Q: What does HSE give for MgNi2F6 (P-31m, #162) (temperature: 300) (remark: without scattering by spins)?
A: The lattice thermal conductivity along the most conductive direction at 300 K from the Boltzmann transport equation with HSE06 is 10.15 W/m·K, the average isotopically pure lattice thermal conductivity at 300 K (BTE, HSE06) is 9.55 W/m·K, the a-axis lattice thermal conductivity at 300 K (BTE, HSE06) is 10.15 W/m·K, the bb component of the lattice thermal conductivity tensor at 300 K (BTE with HSE06 force constants) is 10.15 W/m·K and the κ_L along c at 300 K (HSE06, phonon BTE) is 7.93 W/m·K.

Q: What does r²SCAN give for a (100)-oriented RbPaO3 surface (Pm-3m, #221)?
A: The surface formation energy is 0.88 J m-2.

Task: estimate the r²SCAN result for BaHg2Bi (Pnma, #62).
Answer: density 9.33 g/cm^3, signed distance to the hull of all other phases (positive above) 113 meV per atom, cohesion energy 1.80 eV per atom and Fermi-level density of states 0.41 per eV per atom

Q: What does r²SCAN+rVV10 give for NaMn3I8 (R-3m)?
A: The density is 4.93 g/cm^3, the signed distance to the hull of all other phases (positive above) is 38 meV per atom, the cohesion energy is 2.73 eV per atom and the Fermi-level density of states is 0.72 per eV per atom.

In the lab, Cs2SnSe3 (C2/m) shows a volume of 41.20 Å³/atom (diffraction).
Task: estimate the r²SCAN result for Cs2SnSe3 (C2/m, #12).
Answer: volume per atom 41.2 A^3/atom

Task: estimate the derived from AMSET without the carriers' screening of phonons (r²SCAN's bands fitted to HSE06's, with spin-orbit coupling), and from the phonons' Boltzmann equation (r²SCAN+rVV10) result for Cd3Se2S (Cmc2_1, #36).
Answer: figure of merit zT at 600 K and optimal electron doping, with κ_l scaled from its 300 K value 0.114

Q: What does r²SCAN+rVV10 give for a (0001)-oriented SnGe3Te4 surface (R3m, #160)?
A: The surface formation energy is 0.42 J m-2.

Q: What does r²SCAN give for Mo4Ni3 (P6/mmm, #191)?
A: The Fermi velocity (RMS average) is 3.86 10⁵ m/s, the intraband plasma frequency for a-axis polarisation is 4.43 eV, the b-axis plasma energy ħω_p is 4.43 eV and the Drude plasma frequency for E ∥ c is 5.61 eV.

Q: What does the bands' velocities (r²SCAN, with PBEsol's spin-orbit correction) give for CaAcHg2 (Fm-3m, #225)?
A: The ħω_p (r²SCAN) is 4.66 eV.

Task: estimate the r²SCAN result for a (21-30)-oriented BaPd4Ga6 surface (P-6m2, #187).
Answer: surface formation energy 0.94 J m-2

Task: estimate the r²SCAN result for monoclinic InNbO4.
Answer: lattice contribution to the thermal conductivity at 300 K, maximized over direction (Boltzmann equation, r2SCAN functional) 12.36 W/m·K

Q: What does r²SCAN+U give for LaBi4Fe5O15 (P1)?
A: The site magnetic moment (max.) is 3.92 μB, the saturation magnetic polarisation J_s is 0.00 T and the energy change from FM to the most stable non-FM ordering is -220 meV per magnetic atom.